Computed values

CuGaSSe (#156), under uniaxial strain of +0.75% in the [0001] direction / DFT-PBEsol / density of states within about 0.2 eV of the Fermi energy: 0.246 states/eV per atom / average Fermi velocity: 2.386 10⁵ m/s / strain energy E_s: 0.394 meV atom⁻¹ / σ (uniaxial, tension positive): 0.852 GPa
CoFe2Ni (#8), under an applied pressure of 5 GPa / DFT (LDA) / density of states within about 0.2 eV of the Fermi energy: 1.031 states/eV per atom / average Fermi velocity: 2.387 10⁵ m/s / electron spin polarization in an energy window around E_F: -46.74 % / maximum local spin moment: 2.491 μB
AuNi2Sn (#225) / DFT-r2SCAN / density of states within about 0.2 eV of the Fermi energy: 0.499 states/eV per atom / average Fermi velocity: 7.112 10⁵ m/s
niobium(IV) telluride (#160) / PBE+D3(BJ) / density of states within about 0.2 eV of the Fermi energy: 0.901 states/eV per atom / average Fermi velocity: 2.526 10⁵ m/s / direction-averaged Drude plasma frequency: 2.660 eV / unscreened plasma energy in the basal plane: 3.206 eV / free-carrier plasma energy in the c direction: 0.815 eV / ρ_0λ averaged over transport directions: 19.57 10⁻¹⁶ Ω m²
Zr2CN (P4/mmm) / revPBE / density of states within about 0.2 eV of the Fermi energy: 0.249 states/eV per atom / average Fermi velocity: 8.016 10⁵ m/s
BC2Sc2 (#139) / DFT-PBE / density of states within about 0.2 eV of the Fermi energy: 0.382 states/eV per atom / direction-averaged Drude plasma frequency: 3.801 eV / unscreened plasma energy in the basal plane: 2.889 eV / free-carrier plasma energy in the c direction: 5.162 eV / ρ_0λ averaged over transport directions: 15.58 10⁻¹⁶ Ω m² / basal-plane ρλ: 20.88 10⁻¹⁶ Ω m²
PS3Ti (#148), (0001) biaxial strain, ε = +1% / PBE+D3(BJ) / density of states within about 0.2 eV of the Fermi energy: 0.463 states/eV per atom / electron spin polarization in an energy window around E_F: 5.13 % / maximum local spin moment: 0.494 μB / strain energy E_s: 1.538 meV atom⁻¹ / direction-averaged in-plane stress σ_ip (positive for tension): 1.445 GPa
antiperovskite Cr3GaN (Pm-3m), -1.2% biaxial strain in the (001) plane / DFT-PBEsol / density of states within about 0.2 eV of the Fermi energy: 0.963 states/eV per atom / strain energy E_s: 6.268 meV atom⁻¹ / direction-averaged in-plane stress σ_ip (positive for tension): -7.664 GPa
NbSnS2Se2 (P-6m2) / PBE+D3(BJ) / density of states within about 0.2 eV of the Fermi energy: 0.490 states/eV per atom
AgGaSeTe (#160), lattice parameters set to InGaSeTe values / PBE+D3(BJ) / density of states within about 0.2 eV of the Fermi energy: 0.797 states/eV per atom / average Fermi velocity: 3.875 10⁵ m/s
CdSiSeTe2, sheet, -1% uniaxial strain in its plane, at right angles to a shortest lattice vector / DFT-PBEsol (remark: doubtful) / density of states within about 0.2 eV of the Fermi energy: 0.358 states/eV per atom
CuGaSe4Zn2 (#160) / DFT (LDA) / density of states within about 0.2 eV of the Fermi energy: 0.225 states/eV per atom
B2 PtTi (Pm-3m) / rSCAN / density of states within about 0.2 eV of the Fermi energy: 1.308 states/eV per atom / average Fermi velocity: 4.101 10⁵ m/s
SeTe3WZr (#156), ε = -2.25% along [1-100], all other strain components zero / WC / density of states within about 0.2 eV of the Fermi energy: 0.387 states/eV per atom
WMoGeSi3 (P4mm), +2% biaxial strain in the (001) plane / revTPSS / density of states within about 0.2 eV of the Fermi energy: 0.100 states/eV per atom
niobium metal (#229) / DFT-PBE / density of states within about 0.2 eV of the Fermi energy: 1.538 states/eV per atom / average Fermi velocity: 5.524 10⁵ m/s / direction-averaged Drude plasma frequency: 9.100 eV / ρ_0λ averaged over transport directions: 3.953 10⁻¹⁶ Ω m² [measured: plasma energy = 7.91 eV (from infrared Drude fit, optical), product of resistivity and mean free path = 3.72 10⁻¹⁶ Ω m² (the material constant of Mayadas et al.)]